Computed values

AlSiCN (space group P3m1); HSE06; calculated smallest direct gap 5.425 eV
LaScN2 (space group P3m1); M06; calculated band gap 1.4 eV
KRhSe2 (space group R3m); HSE06; volume 23 Å³/atom
TiGe (space group P2_1/m); HSE12s; density of states within about 0.4 eV of the Fermi level 0.384 states/eV per atom
CdSnPAs (space group Cc); HSE06; calculated band gap 0.7 eV
In3Ga2P3Sb2 (space group R3m), +1% uniaxial strain along [1-100]; PET-OMat-S+D3(BJ) (machine-learned potential); volume 27 Å³/atom
Sc2InGaO6 (space group P-3m1); GGA-PBEsol; formation energy -2.5 eV/atom
Zr3Nb5Pd2 (space group Amm2); PET-MAD-S 1.6 (machine-learned potential); bulk modulus 117 GPa
BeZn3S2Se2 (space group Amm2); GGA-PBEsol; hole mass (harmonic mean over directions) 0.355 m_e; shear modulus (Hill average) 35.67 GPa; Young's modulus (Hill average) 92.26 GPa; Poisson's ratio (Hill average) 0.293; longitudinal speed of sound in a polycrystal 5.161 km/s
TaNbC2 (space group I4_1/amd); BEEF-vdW; volume 11 Å³/atom
Be2Zn3CdSe2Te4 (space group C2), -1% uniaxial strain along [100]; r²SCAN; volume 25 Å³/atom
Rb4AuI3 (space group Cmmm), at 2 GPa; r²SCAN; longest distance from Au to its first shell of neighbours 3.421 Å; change in volume -12.28 %
ZrNb3C3 (space group R3m); GGA-PBEsol; bulk modulus 231 GPa
NiPt3Al8 (space group Pm-3m); GGA-PBEsol; formation energy -0.8 eV/atom
Lu3GaSiGe3O14 (space group C2/m); GGA-PBEsol; hole mass (harmonic mean over directions) 1.611 m_e; shear modulus (Hill average) 107.9 GPa; Young's modulus (Hill average) 278.8 GPa; highest zone-centre vibration of the computed cell 818.4 cm⁻¹; Poisson's ratio (Hill average) 0.292; longitudinal speed of sound in a polycrystal 6.833 km/s
Si5C3 (space group Amm2), at 16 GPa; AM05; density of states within about 0.2 eV of the Fermi level 0.272 states/eV per atom
Zr2N2O (space group I4/mmm); HSE06+BSE; binding energy of the lowest direct exciton 0.292 eV; energy of the lowest bright exciton 2.759 eV; refractive index at 589 nm with excitons 2.564
Co3Ir (space group P-6m2); MACE-MPA-0 (machine-learned potential); volume 12 Å³/atom
CsScSe2 (space group P-3m1); GGA-PBEsol; mean electron effective mass 0.54 m_e
Zr4AuInN2 (space group P-6m2); GGA-PBEsol; phonon-limited resistivity at 300 K 52 μΩ cm
Ti2V3Mn (space group R-3m); MACE-MPA-0 (machine-learned potential) (remark: without LO-TO splitting); highest zone-center phonon frequency 221 cm-1
Ca2SnS3 (space group P-3m1); HSE06; formation energy -1.6 eV/atom
Sc6InYN8 (space group R3m); r²SCAN (remark: without LO-TO splitting); highest zone-center phonon frequency 650 cm-1
BaSr2CaSe4 (space group Cmmm), -0.75% biaxial strain in the (010) plane; GGA-PBEsol; lowest optical phonon at the zone centre (negative if imaginary) 62.54 cm⁻¹; mean electronic relative permittivity 5.627; long-wavelength refractive index (mean over directions) 2.372
Ni4MnCu3 (space group Fmm2); PET-OMat-S (machine-learned potential); bulk modulus 135 GPa
Ba2Sr2As2O (space group I4/mmm); SevenNet-0 (machine-learned potential); elastic constant C44 16.47 GPa; Poisson's ratio (Hill average) 0.285; longitudinal speed of sound in a polycrystal 3.752 km/s; transverse speed of sound in a polycrystal 2.056 km/s; elastic Debye temperature 219.3 K
K2C4N4IBr (space group C2/m); PET-OMAD-S (machine-learned potential); shear modulus (Hill average) 3.41 GPa; Young's modulus (Hill average) 9.24 GPa; highest zone-centre vibration of the computed cell 2147 cm⁻¹; Poisson's ratio (Hill average) 0.355; longitudinal speed of sound in a polycrystal 2.665 km/s; transverse speed of sound in a polycrystal 1.264 km/s
AgAlSe2 (space group P42/m); LDA; volume 26 Å³/atom; vs measured: AgAlSe2 (I-42d): volume 23.83 Å³/atom (diffraction)
NiAuAgIn (space group I-4m2); HSE06; elastic constant C13 119.0 GPa; elastic constant C33 147.8 GPa; elastic constant C44 50.15 GPa; Poisson's ratio (Hill average) 0.406; longitudinal speed of sound in a polycrystal 3.595 km/s; transverse speed of sound in a polycrystal 1.427 km/s
Mn4Fe2GeSi (space group P-4m2); r²SCAN (remark: doubtful; without LO-TO splitting); highest zone-center phonon frequency 325 cm-1
MnNiO2 (space group Cmmm); GGA-PBEsol; formation energy -0.9 eV/atom
HgCdZn6Se8 (space group P-42m); HSE06; volume 25 Å³/atom